DFT results

rhombohedral CuFeO<sub>2</sub> / r²SCAN+U+rVV10 / site magnetic moment (max.) 4.00 Bohr magnetons / net magnetization 0.00 T / min(E<sub>non</sub>-FM) − E<sub>FM</sub> -11 meV per magnetic atom; vs lab value: ordered moment 4.4 μB (delafosite, for Fe), saturation moment per atom 1.25 μB (delafossite, rhombohedral, powder, in a saturating field, 8 K, pulsed-field magnetization)
lithium tin selenide Li<sub>2</sub>SnSe<sub>3</sub> [Cc] / DFT-r2SCAN / shear modulus 13 GPa / Young's modulus 33 GPa
Ca<sub>3</sub>Si<sub>4</sub>P<sub>6</sub> [P2<sub>1</sub>/m] / DD-r²SCANH / DD-r2SCANH minimum direct gap minus fundamental gap 0.15 eV
strontium palladium phosphide Sr<sub>4</sub>Pd<sub>3</sub>P [Pmm2] / DFT-r2SCAN / net magnetic moment μ 0.0 μB per atom
lithium tantalum oxide Li<sub>3</sub>TaO<sub>4</sub> [P2/c] / DFT-HSE06 / calculated minimum direct energy gap 6.39 eV / mass per unit volume 5.92 g/cm3 / energy relative to competing phases -20 meV/atom; vs lab value: Li3TaO4 (alloy, Fm-3m): smallest direct gap 4.95 eV (diffuse reflectance)
orthorhombic YCrO<sub>3</sub> / DFT-r2SCAN / shear modulus 106 GPa / Young's modulus 271 GPa
vanadium oxide VO [Pmmn], (201) face / DFT-r2SCAN / γ<sub>surf</sub> 1.9 J/m2
Rb2KAlO3 [Cmme] / DFT-r2SCAN / shear modulus 29 GPa / Young's modulus 75 GPa
molybdenum chromium aluminum boride MoCrAl<sub>2</sub>B<sub>2</sub> [Amm2] / DFT-PBEsol / heat of formation -0.4 eV per atom
Zr<sub>5</sub>Mn intermetallic [Cmmm] / DFT-r2SCAN / heat of formation 0.1 eV per atom
Li<sub>2</sub>SnSiS<sub>4</sub> [I-42m] / r²SCAN+rVV10 / volume per atom 20 A^3/atom
chalcopyrite CdSiAs2 [I-42d], light: lamp, lifetime: 1, gap: G0W0, bands: semilocal / G0W0 from r²SCAN, with r²SCAN's spin-orbit correction / calculated absorber band gap in the cell 1.45 eV; vs lab value: band gap 1.55 eV (chalcopyrite, 298 K, direct)
barium strontium magnesium arsenide BaSrMgAs<sub>2</sub> [Cmc2<sub>1</sub>], (130) face / r²SCAN+rVV10 / γ<sub>surf</sub> 0.8 J/m2
rubidium vanadium fluoride RbVF<sub>3</sub> [Pm-3m] / r²SCAN+U / volume per atom 15 A^3/atom; vs lab value: volume 14.63 Å³/atom (diffraction)
strontium iron aluminum oxide Sr<sub>2</sub>FeAlO<sub>6</sub> [P4/mmm] / r²SCANh / calculated E<sub>gap</sub> 0.0 eV
lithium copper silicide LiCu<sub>3</sub>Si [R3m] / DFT-r2SCAN / net magnetic moment μ 0.0 μB per atom
cesium sodium zinc oxide CsNaZn<sub>3</sub>O<sub>4</sub> [Cm] / AFQMC on the volume (with the RPA's size correction) / auxiliary-field QMC bulk modulus B 93.1 GPa / AFQMC equilibrium volume 14.21 A^3/atom / ΔV/V (AFQMC − DFT) 0.2 %
rock-salt PbSe [Fm-3m] / rev-vdW-DF2 / volume per atom 29 A^3/atom; vs lab value: volume 28.67 Å³/atom (298 K, diffraction)
magnesium vanadium fluoride MgVF<sub>5</sub> [C2/c] / r²SCAN+U / maximal altermagnetic spin-splitting energy 0.02 eV / avg. altermagnetic splitting ΔE<sub>avg</sub> 0.006 eV / altermagnetic (AM) stabilisation energy ΔE = min(E<sub>non</sub>-AM) − min(E<sub>AM</sub>) 0.0 meV per magnetic atom
lithium indium fluoride Li<sub>4</sub>InF<sub>7</sub> [P-1] / DFT-HSE06 / calculated minimum direct energy gap 7.63 eV / calculated electronic band gap E<sub>g</sub> with SOC included 7.57 eV
CaHgZn2S4 [I-42m] / DFT-HSE06 / calculated E<sub>gap</sub> 2.6 eV
Sc6Te2Se [P-62m], (10-10) surface / DFT-r2SCAN / E<sub>vac</sub> − E<sub>F</sub> 3.4 eV
TiCoBi intermetallic [F-43m] / DFT-r2SCAN / shear modulus 62 GPa / Young's modulus 162 GPa
Ti<sub>2</sub>SnC MAX phase / DFT-r2SCAN / shear modulus 100 GPa / Young's modulus 245 GPa; vs lab value: shear modulus 83.9 GPa, Young's modulus 207.4 GPa
titanium osmium antimonide Ti<sub>10</sub>OsSb<sub>5</sub> [I422] / PBEsol+DMFT at 600 K with a fixed double counting, paramagnetic / paramagnetic DMFT band gap 0.0 eV / effective mass enhancement from dynamical mean-field theory 1.20 / Sommerfeld coefficient γ per formula unit from DMFT 31.3 mJ/(mol K²) / largest equal-time local moment ⟨m_z²⟩^(1/2) from dynamical mean-field theory (DMFT) 1.69 Bohr magnetons / maximum persistent local magnetic moment along one axis in the paramagnetic state (DMFT) 0.20 Bohr magnetons
scheelite-type ScVO<sub>4</sub>(001) surface / DFT-r2SCAN / γ<sub>surf</sub> 0.7 J/m2
Ca<sub>4</sub>N<sub>2</sub>S [Cmcm] / r²SCAN+rVV10 / volume per atom 19 A^3/atom
manganese cobalt germanide Mn<sub>2</sub>CoGe [Imm2] / DFT-r2SCAN / site magnetic moment (max.) 3.50 Bohr magnetons / net magnetization 0.00 T / unsigned degree of spin polarisation at E<sub>F</sub> 0.00 % / min(E<sub>non</sub>-FM) − E<sub>FM</sub> -43 meV per magnetic atom; vs lab value: Mn2CoGe (F-43m): saturation moment per atom 0.7475 μB (polycrystal, 5 K, SQUID)
Heusler Co2MnGa [Fm-3m], j: 0.61, double counting: fixed, bands: r2scan, kelvin: 600 / r²SCAN+DMFT at 600 K with J = 0.61 eV and a fixed double counting / magnetic-ion contribution to the states at the poorer edge of the DMFT gap (0 if there is no gap or a wide band sets it) 0.00 %
silver mercury aluminum telluride AgHg<sub>2</sub>AlTe<sub>4</sub> [I-42m] / r²SCAN+rVV10 / net magnetic moment μ 0.0 μB per atom
Tb<sub>5</sub>GeSi<sub>2</sub> [I4/mcm] / DFT-r2SCAN / volume per atom 24 A^3/atom
SrMg2Sb2 [P-3m1] / DFT-HSE06 / calculated E<sub>gap</sub> 1.5 eV